Calculated properties

* NiO in R3̄m, uniaxial strain ∥ [112̄0]: +2%: rigid-ion Morse (force field) V/N 9.3 Å³ per atom [expt.: unstrained NiO (Fm-3m): volume 9.11 Å³/atom (diffraction)]
* ordered Ga₀.₈Al₀.₂As in Imm2: r2SCAN meta-GGA V/N 22.8 Å³ per atom
* AlIn2GaAs2Sb2 in Pmm2: DFT-LDA V/N 27.7 Å³ per atom
* Ga₃B₃As₂Sb₄ in Cm: DFT (PBEsol) V/N 21.1 Å³ per atom
* VRh₃ in Pm3̄m: SevenNet-0 (machine-learned potential) V/N 13.9 Å³ per atom [expt.: volume 13.55 Å³/atom (diffraction)]
* GeHfO₄ in Cmmm, uniaxial strain ∥ [001]: -0.8%: SevenNet-l3i5 (machine-learned potential) V/N 11.2 Å³ per atom [expt.: unstrained GeHfO4 (I41/a): volume 10.34 Å³/atom (diffraction)]
* AgIn in P-6m2: DFT (PBE) V/N 21.4 Å³ per atom
* NiPt in R3̄m, uniaxial strain ∥ [0001]: -1.2%: MEAM (force field) V/N 13.1 Å³ per atom
* Ti₃CrMo₂N₆ in P6̄: AM05 V/N 9.9 Å³ per atom
* ordered Ga₀.₆Al₀.₄P₀.₈As₀.₂ in Cm, uniaxial strain ∥ [001]: +2%: PET-MAD-S 1.6+D3(BJ) (machine-learned potential) V/N 20.8 Å³ per atom
* ordered Sn₁.₅Ge₀.₅C in P3m1: DFT (PBE) V/N 20.8 Å³ per atom
* Pt in Fm3̄m: DFT (PBE) V/N 15.6 Å³ per atom [expt.: volume 15.09 Å³/atom (diffraction)]
* CoNiSe₂ in P3̄m1, (0001) in-plane biaxial strain of -1%: PET-OMat-S (machine-learned potential) V/N 14.9 Å³ per atom
* Ti2MoNbRu4 in Pmmm: r2SCAN meta-GGA V/N 14.8 Å³ per atom
* CaInAs in P3m1: DFT (PBEsol) V/N 26.7 Å³ per atom
* V₂NbCN₂ in Immm: PET-MAD-S 1.6 (machine-learned potential) V/N 9.6 Å³ per atom